{"compound": "BaSn2Te3", "space_group": "C2/c", "method": "PET-OMat-S (machine-learned potential)", "shear modulus (VRH average) [GPa]": 6.94, "Hill-averaged Young's modulus [GPa]": 17.81, "νH": 0.283, "longitudinal sound velocity vl (polycrystalline) [km/s]": 2.139, "shear sound speed (polycrystalline) [km/s]": 1.176, "Debye temperature derived from elastic moduli [K]": 112.5}
{"compound": "YNi4Si", "space_group": "Cmmm", "system": "on the lattice of YNi4Al", "method": "PBEsol", "electron-phonon coupling parameter": 0.282, "electron mean free path at 300 K [nm]": 7.401}
{"compound": "CdBeSr4P2As2", "space_group": "#6", "method": "r2SCAN", "⟨dNN⟩ (Be site, 3-fold coordination) [angstrom]": 2.314}
{"compound": "Al2Co", "space_group": "#139", "method": "PBEsol", "remark": "without LO-TO splitting", "highest-frequency Γ mode without LO–TO splitting [1/cm]": 466}
{"compound": "2H-VTe2", "system": "using the MoTe2 cell parameters", "method": "LDA", "density of states within about 0.2 eV of the Fermi energy [states/eV per atom]": 0.791, "spin polarization near the Fermi level [%]": -0.66, "highest spin magnetic moment among all atomic sites [μB]": 0.654}
{"compound": "In5AlP4As2", "space_group": "P3m1", "method": "PBEsol", "formation enthalpy [eV per atom]": -0.24}
{"compound": "InAl2Co6Zr3", "space_group": "#71", "method": "r2SCAN+rVV10", "V/N [Å³ per atom]": 14.2}
{"compound": "Pt3Ir", "space_group": "#47", "method": "r2SCAN+SOC", "formation enthalpy [eV per atom]": 0.07}
{"compound": "InScK2O4", "space_group": "#10", "method": "r2SCAN", "unit-cell parameter a [angstrom]": 5.657, "cell length b [angstrom]": 3.256, "length of lattice vector c [angstrom]": 6.411, "mass density [g cm⁻³]": 4.448, "average nearest-neighbor distance [angstrom]": 2.304, "cell angle beta (conventional cell) [deg]": 107.3}
{"compound": "Bi3GaMn2", "space_group": "#115", "method": "PET-OMat-S (machine-learned potential)", "shear modulus (VRH average) [GPa]": 7.75, "Hill-averaged Young's modulus [GPa]": 22.28, "C11 [GPa]": 63.13, "C12 [GPa]": 61.28, "C13 [GPa]": 44.79, "C33 [GPa]": 113.1}
{"compound": "orthorhombic LaYO3", "space_group": "Pnma", "system": "+2.4% biaxial strain in the (001) plane", "method": "PBEsol", "E(ε) − E(0) [meV per atom]": 11.67, "avg. in-plane stress (+ = tension) [GPa]": 5.072}
{"compound": "Al2In3NAs4", "space_group": "#44", "method": "HSE06", "density of states within about 0.2 eV of the Fermi energy [states/eV per atom]": 0.009}
{"compound": "TiBaAs2", "space_group": "#194", "method": "r2SCAN", "remark": "without LO-TO splitting", "highest-frequency Γ mode without LO–TO splitting [1/cm]": 256}
{"compound": "GaInCuAgTe4", "space_group": "#82", "method": "vdW-DF-cx", "formation enthalpy [eV per atom]": -0.15}
{"compound": "LaBa2S3", "space_group": "#164", "method": "r2SCAN", "V/N [Å³ per atom]": 30.0}
{"compound": "NiAuCaGe2", "space_group": "#119", "method": "PBEsol", "density of states within about 0.2 eV of the Fermi energy [states/eV per atom]": 0.546}
{"compound": "Tl3TeCl", "space_group": "#12", "method": "r2SCAN", "remark": "doubtful", "mean clamped-ion dielectric constant": 9.601, "direction-averaged n(0)": 3.099}
{"compound": "In2AlMgSr2", "space_group": "#8", "system": "uniaxially strained by +2.25% along [010]", "method": "HSEsol+SOC", "density of states within about 0.2 eV of the Fermi energy [states/eV per atom]": 0.343, "E(ε) − E(0) [meV per atom]": 3.080, "uniaxial stress σ (positive in tension) [GPa]": 1.406}
{"compound": "BiLiF6", "space_group": "#149", "method": "PBEsol", "shear modulus (VRH average) [GPa]": 14.93, "Hill-averaged Young's modulus [GPa]": 36.89, "C11 [GPa]": 40.19, "C12 [GPa]": 12.03, "C13 [GPa]": 12.88}
{"compound": "Sn4CuCo", "space_group": "#123", "method": "rMS-RPBEl", "formation enthalpy [eV per atom]": -0.06}
{"compound": "Ti3C2", "space_group": "P-3m1", "method": "r2SCAN", "ρ(300 K) [μΩ-cm]": 42.5}
{"compound": "MoReS4", "space_group": "#38", "method": "r2SCAN+D3(BJ)", "formation enthalpy [eV per atom]": -0.75}
{"compound": "C3BrN", "space_group": "#11", "system": "under an applied pressure of 1 GPa", "method": "PBEsol+D3", "remark": "without LO-TO splitting", "highest-frequency Γ mode without LO–TO splitting [1/cm]": 2270}
{"compound": "wurtzite CdS", "space_group": "#186", "system": "uniaxially strained by -1% along [0001]", "method": "r2SCAN", "unit-cell parameter a [angstrom]": 4.178, "length of lattice vector c [angstrom]": 6.698, "mass density [g cm⁻³]": 4.739, "average nearest-neighbor distance [angstrom]": 2.542, "minimum first-shell distance around S [angstrom]": 2.542, "maximum distance from S to its first-shell neighbors [angstrom]": 2.546, "expt.": "unstrained CdS (P63mc): a = 4.135, c = 6.712 Å (298 K, powder X-ray diffraction); unstrained CdS (hexagonal, P63mc): density 4.82 g/cm³ (298 K)"}
{"compound": "Hf2Pd3Ag", "space_group": "P4mm", "method": "r2SCAN", "density of states within about 0.2 eV of the Fermi energy [states/eV per atom]": 0.331, "direction-averaged Drude plasma frequency [eV]": 4.262, "in-plane Drude plasma frequency [eV]": 4.550, "bare c-axis plasma frequency ωp,c [eV]": 3.619, "orientationally averaged ρλ figure of merit [10⁻¹⁶ Ω m²]": 17.79, "ρλ figure of merit for basal-plane transport [10⁻¹⁶ Ω m²]": 15.26}
{"compound": "2H-NbS2", "space_group": "#194", "system": "-1.2% equibiaxial strain in (0001)", "method": "LDA", "density of states within about 0.2 eV of the Fermi energy [states/eV per atom]": 0.821, "E(ε) − E(0) [meV per atom]": 4.609, "avg. in-plane stress (+ = tension) [GPa]": -3.241}
{"compound": "scheelite ZrGeO4", "system": "-1.5% equibiaxial strain in (001)", "method": "r2SCAN", "lowest zone-center optical phonon frequency (negative if imaginary) [1/cm]": 167.7}
{"compound": "Al2Cu2Ag", "space_group": "#156", "method": "PBEsol", "C33 [GPa]": 230.8, "C44 [GPa]": 50.53, "νH": 0.302, "longitudinal sound velocity vl (polycrystalline) [km/s]": 5.424, "shear sound speed (polycrystalline) [km/s]": 2.890, "Debye temperature derived from elastic moduli [K]": 391.1}
{"compound": "Al2PtMo", "space_group": "#123", "system": "using the MoCuAl2 cell parameters", "method": "LDA", "density of states within about 0.2 eV of the Fermi energy [states/eV per atom]": 0.741, "average vF [10⁵ m/s]": 3.063}
{"compound": "HgCaSe2", "space_group": "#166", "method": "PBEsol", "formation enthalpy [eV per atom]": -0.97}
{"compound": "Cu2HgGeS2Te2", "space_group": "C2", "system": "+2% biaxial strain in the (010) plane", "method": "PBEsol", "lowest zone-center optical phonon frequency (negative if imaginary) [1/cm]": 41.25}
{"compound": "InCu2Ca", "space_group": "#225", "method": "rSCAN", "density of states within about 0.2 eV of the Fermi energy [states/eV per atom]": 0.439, "average vF [10⁵ m/s]": 7.682}